## C5H6ClN3 (space group P21/c)
r2SCAN+rVV10 results
volume per atom: 9.6 Å^3/atom
expt.: volume = 10.99 Å³/atom (296 K, diffraction)

## C9H16Cl2NO8Pr (space group P-1)
r2SCAN+rVV10 results
volume per atom: 10.0 Å^3/atom